formula & symmetry & method & result & measured \\
\hline
manganese tin fluoride MnSnF6 & Fm-3m & r2SCAN & magnetic moment per atom 0.00 μB per atom & - \\
mercury tin selenide Hg2SnSe4 & Pmn2_1 & r2SCAN & magnetic moment per atom 0.00 μB per atom & - \\
cerium thorium oxide CeTh2O6 & P-3m1 & r2SCAN & magnetic moment per atom 0.00 μB per atom & - \\
BiInS3 & Pnma & HSE06+D3 & magnetic moment per atom 0.00 μB per atom & - \\
intermetallic ErPtSn & P-62m & PBE & formation energy from the elements -1.08 eV/atom & - \\
K2NiF4-type Rb2MgF4 & I4/mmm & HSE06 & magnetic moment per atom 0.00 μB per atom & - \\
NaGdTiGeO6 & P2_1 & r2SCAN+U & crystal density 6.12 g/cm^3; E_hull (compound itself excluded from the hull) 11 meV per atom & - \\
uranium scandium antimonide U3ScSb5 & P6_3/mcm & r2SCAN+rVV10 & formation energy from the elements -0.77 eV/atom & - \\
Tm2BeSiO6 & P2_1/c & PBE & formation energy from the elements -3.04 eV/atom & - \\
LuOI & P4/nmm & HSE06 & mean atomic volume 24.9 Å3/atom & volume = 22.80 Å³/atom (293 K, diffraction) \\
AlPO4 & Cmcm & r2SCAN+rVV10 & formation energy from the elements -2.86 eV/atom & AlPO4 (phase not stated): formation enthalpy = -1733.8 kJ/mol (single crystal, 298 K) \\
MgZrNi2Bi2 & P-4m2 & r2SCAN & magnetic moment per atom 0.00 μB per atom & - \\
CaLu2O4 & Cmcm & HSE06 & magnetic moment per atom 0.00 μB per atom & - \\
CsPaI6 & I41 & PBE & crystal density 3.01 g/cm^3; E_hull (compound itself excluded from the hull) -35 meV per atom; cohesive energy 3.08 eV/atom & - \\
Rb3TiCl2F4 & P4/mmm & r2SCAN & formation energy from the elements -2.98 eV/atom & - \\
scandium iridium silicide Sc4Ir7Si6 & Im-3m & PBEsol & magnetic moment per atom 0.00 μB per atom & - \\